Formula  Symmetry  Case  observed  Method  Remark  Result
In₂Ga₃PAs₄(010) surface  Imm2  10.2 Å slab  -  HSEsol  -  electron affinity 4.24 eV
WMoSi₂(110) surface  P4mm  13.4 Å slab  -  MS-PBEl  -  work function 4.37 eV
Nb₅Se₄  I4/m  -  -  r2SCAN+SOC  -  density of states within about 0.2 eV of the Fermi level 0.512 states/eV per atom
Hg₂SiGeS₂  Pc  -  -  MS-B86bl  doubtful: the gap is so narrow that the bands may be inverted  hole mass (harmonic mean over directions) 0.476 m_e
Cs₃NaLa₂Ru₂O₁₂  P-4m2  -  -  N12  -  volume 15.6 Å³/atom
Au₂As₄OF₂₃  P1  -  -  r2SCAN+D3(BJ)  -  density of states within about 0.4 eV of the Fermi level 0.096 states/eV per atom
Cd₄SSe₃  P3m1  neutral V_{S} (site 2 of 2), 48-atom supercell, referenced to the pure elements  -  HSE  -  defect formation energy 3.16 eV
Ti₅Te₄(101) surface  I4/m  13.8 Å slab  -  r2SCAN+SOC  doubtful: it includes the strain energy of another functional's geometry  surface energy 1.18 J/m2
Ba₂Cu₂Cd₂S₅(100) surface  C2/m  13.2 Å slab  bulk Ba2Cu2Cd2S5 (C2/m): band gap 2.21 eV (UV-vis diffuse reflectance)  GGA-PBEsol  -  calculated band gap 1.20 eV
Ag₂CuPTe₄  I-4  Au_{Ag} (site 2 of 2), on 1 of 8 sublattice sites  -  r2SCAN+D3(BJ)  -  substitution energy 0.24 eV
Au₂AgZn(110) surface  P4/mmm  4.2 Å slab  -  WC  -  calculated band gap 0.00 eV
RuGa₂  Fddd  -  formation enthalpy -123 kJ/mol (give or take 0.017, by direct synthesis calorimetry)  optB88-vdW  doubtful: it includes the strain energy of another functional's geometry  energy of formation -0.34 eV/atom
YSeF (yttrium fluoroselenide)  P6₃/mmc  (11-20) surface plane, 3.9 Å slab  -  HSE  -  ionization energy 7.07 eV
In₂AlNP₂(100) surface  Imm2  9.4 Å slab  -  DFT-LDA  -  electron affinity 4.56 eV
MgZnSe₂  Cmmm  -  -  MGGAC  -  calculated band gap 3.24 eV
Sc₃ZrGe₂C₂  P3m1  Ti_{Sc} (site 1 of 3), on 1 of 12 sublattice sites  -  HSE  -  substitution energy -0.35 eV